DFT results

LaSeH (space group #187) was studied in BEEF-vdW, where its volume equals 20.3 Å3/atom. Within GFN1-xTB (tight binding), BP (space group P63/mmc) is found to have a volume of 17.0 Å3/atom. In the lab, BP (F-43m) shows a volume of 11.68 Å³/atom (diffraction). CdMoF6 (space group #148) was studied in PET-OMat-S (machine-learned potential), where its volume equals 16.9 Å3/atom. Within SevenNet-l3i5+D3(BJ) (machine-learned potential), SrCd2Cl6 (space group C2/m) is found to have a volume of 28.4 Å3/atom. Within MS0, Mg6Rh2Pt (space group #164) (+2% (0001) biaxial strain) is found to have a volume of 17.1 Å3/atom. NiPtIr12 (space group #2) was studied in r2SCAN, where its volume equals 14.1 Å3/atom. hexagonal zinc telluride (space group #186) (+1.5% (11-20) biaxial strain) was studied in CHGNet 0.3.0 (machine-learned potential), where its volume equals 29.9 Å3/atom. Experimentally, unstrained ZnTe (P63mc) has a volume of 27.59 Å³/atom (diffraction). Pb3Ge5Se2Te6 (space group #8) ([100] axis strained uniaxially by -1%) was studied in PBEsol, where its volume equals 27.4 Å3/atom. Within SevenNet-l3i5 (machine-learned potential), SrCaSe4 (space group #65) is found to have a volume of 28.7 Å3/atom. Within SOGGA, BaAlInPo4 (space group P4222) is found to have a volume of 36.4 Å3/atom. Within HSE06, ScTiO3 (space group Pmn21) is found to have a volume of 9.7 Å3/atom. Na2ScAsSe2S2 (space group P2/m) was studied in optPBE-vdW, where its volume equals 22.2 Å3/atom. Within PBEsol, MnSeO5 (space group #15) is found to have a volume of 12.1 Å3/atom. cubic perovskite SrNbO3 (external pressure of 15 GPa) was studied in MACE-MPA-0 (machine-learned potential), where its volume equals 12.7 Å3/atom. As measured, SrNbO3 (Pnma) at ambient pressure has a volume of 13.07 Å³/atom (diffraction). Within r2SCAN, Zr2MnIr2CuAl2 (space group #42) is found to have a volume of 15.2 Å3/atom. Within r2SCAN, Gd2AgZn (space group #123) (-1% (001) biaxial strain) is found to have a volume of 23.4 Å3/atom. CoPt2 (space group #139) was studied in MACE-MPA-0 (machine-learned potential), where its volume equals 14.3 Å3/atom. KMg4Bi3 (space group #123) was studied in WC, where its volume equals 31.5 Å3/atom. NpIr2 (space group Fd-3m) was studied in LDA, where its volume equals 16.9 Å3/atom. In experiments on it, the volume is 17.64 Å³/atom (diffraction). Within HSE06, ZrHfGaC (space group #156) is found to have a volume of 16.6 Å3/atom. Rb3CrO4 (space group #121) was studied in r2SCAN, where its volume equals 20.8 Å3/atom. Within PBEsol, gallium monoxide (GaO) (space group #92) is found to have a volume of 16.1 Å3/atom. MnFeCo4Ga2 (space group #160) (ordering with R3m symmetry, 75% of pairs unlike) was studied in PBEsol, where its volume equals 11.2 Å3/atom. YCo5 (space group #191) was studied in r2SCAN, where its volume equals 13.7 Å3/atom. Experimentally, it has a volume of 14.06 Å³/atom (diffraction). IrPTe (space group #14) was studied in PET-MAD-S 1.6 (machine-learned potential), where its volume equals 19.4 Å3/atom. Within PBEsol, V7Cr6 (space group #166) is found to have a volume of 12.5 Å3/atom. Within r2SCAN, Cs2Li2HfS4 (space group #21) is found to have a volume of 28.9 Å3/atom. Au2GaSe3 (space group #9) was studied in MACE-MPA-0 (machine-learned potential), where its volume equals 26.0 Å3/atom. AuBiTe (space group #15) (+0.8% (001) biaxial strain) was studied in r2SCAN+D3(BJ)-ATM, where its volume equals 29.1 Å3/atom. Within PBEsol, Mn14FeSn (space group Amm2) (remark: doubtful) is found to have a volume of 11.0 Å3/atom. Y2BiTe (space group #74) was studied in SevenNet-0 (machine-learned potential), where its volume equals 30.6 Å3/atom. Within PBEsol, NaLaZr2O6 (space group #123) is found to have a volume of 13.8 Å3/atom.